KMnP (P4/nmm): calculated and measured properties

Lattice constant a
- calculated, PBEsol: 3.868 Å
- measured: 4.275 Å (diffraction)
- measured: 4.235 Å (powder, 12 K, neutron diffraction)
- measured: 4.25 Å (295 K, neutron powder diffraction)

Volume
- calculated, r2SCAN+rVV10: 22.28 Å³/atom
- calculated, PET-OMat-S (machine-learned potential): 26.21 Å³/atom
- calculated, PBE: 27.79 Å³/atom
- calculated, r2SCAN: 22.78 Å³/atom
- calculated, PBEsol: 25.88 Å³/atom
- measured: 23.36 Å³/atom (diffraction)
- measured: 22.77 Å³/atom (diffraction)

Lattice constant c
- calculated, PBEsol: 10.38 Å
- measured: 7.617 Å (powder, 12 K, neutron diffraction)